Calculated properties

cadmium metavanadate [Amm2, #38]; SG4; theoretical band gap E$_g$ 1.62 eV
wurtzite-stannite HgCu$_2$SiSe$_4$, iron atom occupying a mercury lattice site, 1/4 substitution; r²SCAN; total spin magnetic moment of the cell 4 Bohr magnetons; largest local spin magnetic moment μ$_{spin}$ 3.384 Bohr magnetons
CaBiO2I [I4mm], (100) surface, 9.9 Å film; HSE06; theoretical minimum direct band gap 1.354 eV
Ga$_4$Cu$_3$IrSr$_2$ [P-4m2, #115], neutral gallium self-interstitial, supercell of 30 atoms; r2SCAN+SOC; electronic density of states near the Fermi level (within about 0.4 eV) 0.411 states/eV per atom
AgAu$_6$Zr [C2/m, #12], neutral zirconium antisite on the silver site, pure-element reservoirs, 32-atom supercell; r²SCAN; E$_f$ -1.32 eV
PtTi$_2$Si$_2$ (100) surface [P4/mbm, #127], 12.4 Å thick film; PET-MAD-S 1.6 (machine-learned potential); surface energy per unit area 2.10 J/m2
NiPdTaTe$_3$, neutral palladium antisite on the nickel site in a sheet, pure-element reservoirs, 36-atom supercell; PBEsol; E$_f$ 0.17 eV
CsNa2Bi [P-3m1], (0001) surface, 11.4 Å film; PET-OMAD-S (machine-learned potential); surface energy per unit area 0.03 J/m2
Pt$_3$Fe (100) surface [I4/mmm, #139], 3.9 Å thick film; LDA; vacuum work function 5.49 eV
Sn$_2$ZrS$_4$Se$_2$ [C2/m, #12]; PET-MAD-S 1.6+D3(BJ) (machine-learned potential); formation energy -0.95 eV/atom
ZrLaSi [P4/nmm, #129]; r²SCAN; formation energy -0.65 eV/atom
AlWTa$_2$ (110) surface [P4/mmm, #123], 9.4 Å thick film; HSE06; theoretical band gap E$_g$ 0.00 eV
Pt$_9$Hf$_2$Sc [P4/mmm, #123], neutral hafnium vacancy, supercell of 24 atoms; r²SCAN; mean outward NN displacement Δr around the defect -0.034 Å; maximum atomic displacement in the host lattice 0.132 Å
Ag$_6$Au$_8$Pt [R-3, #148]; PET-OMAD-S (machine-learned potential); atomic volume 17.0 Å^3/atom
double perovskite OsFeCa$_2$O$_6$ [P2$_1$/c, #14]; r²SCAN; atomic volume 11.5 Å^3/atom
NiAc$_2$MgO$_6$ [Fm-3m, #225], sulfur atom occupying an oxygen lattice site, 1/24 substitution; PBEsol; theoretical largest eigenvalue gap in the neighborhood of the Fermi level 0.545 eV; theoretical ε(lowest unoccupied) − ε(highest occupied) 0.545 eV
ZrCu$_2$S$_3$ (100) surface [C2/m, #12], 9.1 Å thick film; PBEsol; IP 4.93 eV
Ir$_3$Mg$_2$Sb (10-10) surface [P-3m1, #164], 3.8 Å thick film; r²SCAN; surface energy per unit area 1.79 J/m2
YGa5Al [P4/mmm], neutral Ga-on-Y antisite, 28-atom cell, from the pure elements; r²SCAN; E$_f$ 2.93 eV
SnGaBa$_2$As [P2$_1$/m, #11]; PBEsol; atomic volume 34.4 Å^3/atom
Zr$_6$Hf$_2$ON [Fm-3m, #225]; SCAN; electronic density of states near the Fermi level (within about 0.4 eV) 0.771 states/eV per atom
SnAuNi$_2$ [I4/mmm, #139]; PBEsol; lowest Γ-point phonon frequency excluding acoustic modes (imaginary reported as negative) 40.79 cm-1
Mn$_2$SrGe$_2$ [Fmmm, #69]; PBEsol+SOC (remark: doubtful: the result may owe much to the strain of another method's geometry); largest local spin magnetic moment μ$_{spin}$ 3.325 Bohr magnetons
Sc$_3$C$_2$Sb [P6$_3$/mmc, #194], niobium atom occupying a scandium lattice site (3-fold site), 1/18 substitution; HSE06 (remark: doubtful: the cells may differ in a second way, such as a distortion that only some of them made, so their differences needn't come from the stated change); ΔE$_{sub}$ -1.47 eV
HgAg$_2$SiS$_3$Te (010) surface [Cm, #8], 11.9 Å thick film; LAK; electron affinity (EA) 4.54 eV
Co$_2$Mn [Cmcm, #63]; r²SCAN (remark: without LO-TO splitting); maximum zone-center phonon frequency (no LO-TO splitting) 325 cm-1
Zn$_3$Cu$_2$Au$_3$ (10-10) surface [P-62m, #189], 6.0 Å thick film; HSE06 (remark: doubtful: it includes the strain energy of another functional's geometry); surface energy per unit area 0.98 J/m2
IrMgGe (100) surface [P4/nmm, #129], 6.1 Å thick film; HSE12 (remark: doubtful: it includes the strain energy of another functional's geometry); surface energy per unit area 1.46 J/m2
Li4Be2SnGe [P-4m2]; PBEsol+D3(BJ) (remark: doubtful: it includes the strain energy of another functional's geometry); alloy formation enthalpy from the F-43m parent compounds Li$_2$BeSn and Li$_2$BeGe 10.81 meV atom⁻¹
GaInP$_2$ [P-4m2, #115], tin atom occupying a gallium lattice site (site 3 of 3), 1/8 substitution; EV93; theoretical largest eigenvalue gap in the neighborhood of the Fermi level 1.285 eV; theoretical ε(lowest unoccupied) − ε(highest occupied) 0.000 eV [experiment: undoped GaInP2 (alloy, F-43m): band gap 1.9 eV (295 K)]
InAl$_4$As$_2$Sb$_3$ [Cm, #8]; PET-MAD-S 1.6+D3(BJ) (machine-learned potential); bulk modulus B 56 GPa
indium monoarsenide, tellurium atom occupying an indium lattice site, 1/16 substitution; HSE06 (remark: doubtful); ΔE$_{sub}$ 3.46 eV